DFT results

Experiment gives SrS (Fm-3m) a volume of 27.14 Å³/atom (diffraction). rock-salt SrS was studied in MACE-MPA-0 (machine-learned potential), where its volume per atom equals 27.8 Å3/atom.

An ultrathin sheet of trigonal PtS2 (P-3m1) (1 layer) was studied in PET-MAD-S 1.6+D3(BJ) (machine-learned potential), where its cleavage energy E_cl equals 0.50 J m-2.

Within HSE06@PBE, an ultrathin sheet of monoclinic WMoSTe3 (Cm) (1 layer) (remark: doubtful) is found to have an ionization energy of 5.29 eV.

Within MS2, an ultrathin sheet of rhombohedral GaAlO3 (R3m) (2 layers) (remark: doubtful) is found to have an electron work function of 8.51 eV.

The (11-20) surface plane of rhombohedral ordered In0.6Al0.4As (R3m) (6.3 Å film) was studied in HSE03, where its ionization energy equals 5.42 eV.

Within DFT (PBEsol), Sc3In2N5 (C2/m) is found to have an average distance from In to its 6 nearest neighbors of 2.313 Å.

Within DFT (PBE), tetragonal RuCuAl4 (P4/mmm) (remark: doubtful: it includes the strain energy of another functional's geometry) is found to have an E_f of -0.25 eV atom⁻¹.

The (100) surface plane of tetragonal Co2ZrSi2 (I4/mmm) (3.7 Å film) was studied in DFT (PBE) (remark: doubtful: it includes the strain energy of another functional's geometry), where its surface formation energy equals 2.36 J m-2.

Within DFT (PBEsol), a Sb_C center in alpha-cristobalite-like CO2 (P41212) (12.5% Sb) is found to have a total spin moment m_s of the cell of 1 μB and a maximum local spin moment of 0.141 μB.

Within WC, a neutral S-on-Ta antisite in a sheet of TaS2 (36-atom cell) is found to have an electron work function of 5.90 eV.

Within DFT (PBEsol), the (100) surface plane of tetragonal RbLiS (P4/nmm) (10.9 Å film) is found to have a surface formation energy of 0.42 J m-2.

Within DFT-LDA, CaZrAl2Pb2 (I4mm) is found to have a volume per atom of 22.2 Å3/atom.